Simulation summary

* Ni9Si2Sb (P4/mmm): derived from the RPA on the volume (on r2SCAN's orbitals) density calculated in the random-phase approximation 8.53 g/cm3
* Y2Ir12Si7 (P-3, no. 147): DFT-r2SCAN modulus of elasticity in shear 120 GPa, tensile modulus 310 GPa
* Bi3SbS6 (P21/m, no. 11): r2SCAN+rVV10 ρ 6.27 g/cm3, energy relative to competing phases 2 meV atom⁻¹, cohesive energy 3.31 eV per atom
* Co8Zn (I4/mmm, no. 139): DFT-r2SCAN B_0 197 GPa
* La2PdGa (P21/m), no spin: DFT-r2SCAN ρ 7.04 g/cm3, cohesive energy 4.42 eV per atom, total DOS at the Fermi energy 0.773 per eV per atom
* RbBeAs (P63/mmc, no. 194): the RPA on a second structure type (on r2SCAN's orbitals) relative energy ΔE of the half-Heusler structure (RPA) 843 meV atom⁻¹, absolute RPA energy difference from the half-Heusler structure 843 meV atom⁻¹
* Gd3Co2Ge4 (C2/m, no. 12), (001) surface: DFT-r2SCAN surface energy 1.1 J m⁻²
* BiMoO4 (Cmcm, no. 63): DFT-r2SCAN formation energy from the elements -1.8 eV per atom
* ZrTa2C3 (P-3m1, no. 164), (01-12) surface: DFT-r2SCAN surface energy 1.7 J m⁻²
* trirutile Ta2VO6: PBEsol+DMFT at 600 K relative contribution of one type of magnetic ion to the states at the poorer band edge (DMFT) 7 %
* strontium aluminate (C2, no. 5): DFT-HSE06 calculated band gap 5.9 eV [measured: SrAl2O4 (P21): optical gap = 6.5 eV (onset of fundamental absorption in VUV spectra)]
* ScHf3N4 (R-3m, no. 166): DFT-r2SCAN B_0 262 GPa
* CaPbAl4O8 (Imm2, no. 44), (310) surface: DFT-r2SCAN surface energy 1.6 J m⁻²
* Y3Cu9Al2 (Immm, no. 71), (123) surface: DFT-r2SCAN surface energy 1.3 J m⁻²
* α-cadmium chromate, (112) surface, non-spin-polarized: DFT-r2SCAN surface energy 0.5 J m⁻²
* Bi6TeO12 (R-3, no. 148): r2SCAN+rVV10 cell volume per atom 15 Å^3/atom
* CeVO3 (Pnma): PBEsol+DMFT at 600 K with no 4f levels on trivalent Ce proportion of states on the magnetic ions at the poorer edge of the DMFT band gap, defined as 0 if the gap is absent or set by a broad band 83 %
* BaMg6Hg4 (P-6m2, no. 187): DFT-r2SCAN ρ 6.88 g/cm3, energy relative to competing phases -27 meV atom⁻¹, cohesive energy 1.63 eV per atom, total DOS at the Fermi energy 0.36 per eV per atom
* ordered Mg0.5Zn0.5Se (I-42d, no. 122): DFT-HSE06 calculated band gap 3.0 eV
* vanadium diphosphide (C2/m, no. 12): the RPA on formation and cohesion (on r2SCAN's orbitals) formation energy in the random phase approximation -0.63 eV per atom
* FeUO4 (Pbcn), (010) surface: DFT-r2SCAN surface energy 1.1 J m⁻²
* Ni6AlSn (P4/mmm, no. 123): DFT-r2SCAN (remark: the magnetic order is undecided) site magnetic moment (max.) 0.52 μ_B, volume magnetization μ_0M 0.00 T, abs((N_↑ − N_↓)/(N_↑ + N_↓)) at E_F 0.00 %, energy change from FM to the most stable non-FM ordering -2 meV per magnetic atom
* GeV2O6 (P-1, no. 2): r2SCAN+U B_0 153 GPa
* PbNbF6 (C2/m, no. 12): DFT-r2SCAN cell volume per atom 20 Å^3/atom
* paramelaconite (Cu4O3): DFT-r2SCAN formation energy from the elements -0.6 eV per atom
* Zn2Sn2SbP3 (C2, no. 5): DFT-HSE06 calculated direct gap E_g^dir 1.05 eV, ρ 4.89 g/cm3, energy relative to competing phases 34 meV atom⁻¹
* Mg4FeO5 (C2/m, no. 12): r2SCAN+U ρ 4.07 g/cm3, energy relative to competing phases 9 meV atom⁻¹
* Sc3Ir2 (P-3m1, no. 164): DFT-r2SCAN net magnetic moment μ 0.0 Bohr magnetons per atom
* Ba3MgTaNbO9 (P3m1, no. 156), (01-12) surface: DFT-r2SCAN surface energy 1.0 J m⁻²
* CaBe2N2 (I4/mcm), (103) surface: DFT-r2SCAN surface energy 1.3 J m⁻²
* BaTe3 (P-421m), (100) surface: DFT-r2SCAN surface energy 0.3 J m⁻²
* MgCu2-type SrAl2 (Fd-3m), (311) surface: DFT-r2SCAN surface energy 0.8 J m⁻²